monoclinic CoGePt3Si3 (space group Pm) ((001) biaxial strain, ε = -1%) was studied in r2SCAN, where its distance from Si to its farthest first-shell neighbor equals 2.729 Å and its strain perpendicular to the (001) plane equals 0.966 %. In3P2As (space group P3m1) was studied in r2SCAN, where its a-axis length equals 4.223 Å, its unit-cell parameter c equals 10.35 Å, its mass per unit volume equals 5.003 g/cc, its mean NN distance equals 2.570 Å, its minimum first-shell distance around In equals 2.557 Å and its distance from In to its farthest first-shell neighbor equals 2.639 Å. In experiments on unstrained NaF (Fm-3m), the band gap is 11.5 eV (approximate). Within PBE0@PBE, rock-salt NaF (space group Fm-3m) (+2% uniaxial strain along [110], other dimensions held) is found to have a theoretical Eg of 8.9 eV. Within PBEsol, tetragonal Ba2CoHgO4 (space group P4/mmm) ([100] axis strained uniaxially by +1.5%) is found to have an atomic volume of 18 Å^3/atom. Within PBE, monoclinic NiPdSi2 (space group P2_1/m) ((001) biaxial strain, ε = -1%) is found to have an a-axis length of 5.364 Å, a lattice constant b of 3.378 Å, a unit-cell parameter c of 5.984 Å, a mass per unit volume of 6.777 g/cc, a mean NN distance of 2.347 Å and a minimum first-shell distance around Pd of 2.450 Å. orthorhombic BiSZn (space group Pnma) was studied in PET-OMat-S (machine-learned potential) (remark: without LO-TO splitting), where its highest Γ-point phonon frequency equals 290 cm⁻¹. Within MACE-MPA-0 (machine-learned potential), monoclinic BaCaMg4P4 (space group P2/m) ((100) biaxial strain, ε = +2%) is found to have an atomic volume of 24 Å^3/atom. Within PBE, rhombohedral In4NP3 (space group R3m) ([1-100] axis strained uniaxially by -1%) is found to have a theoretical Eg of 0.0 eV. rhombohedral MoSeTe (space group R3m) ((0001) biaxial strain, ε = +2.4%) was studied in GW (G0W0@PBEsol), where its theoretical minimum direct band gap equals 1.482 eV. In the lab, CuSe (P63/mmc) at ambient pressure shows a volume of 19.31 Å³/atom (diffraction). klockmannite copper(II) selenide (space group P6_3/mmc) (at 6 GPa) was studied in PET-OMAD-S (machine-learned potential), where its atomic volume equals 18 Å^3/atom. Experiment gives MgS (Fm-3m) a volume of 17.61 Å³/atom (diffraction). B4 magnesium sulfide was studied in MACE-MPA-0 (machine-learned potential), where its atomic volume equals 23 Å^3/atom. Within PBEsol, orthorhombic GeSi3TaW3 (space group Pmm2) is found to have a distance from Ta to its farthest first-shell neighbor of 2.962 Å.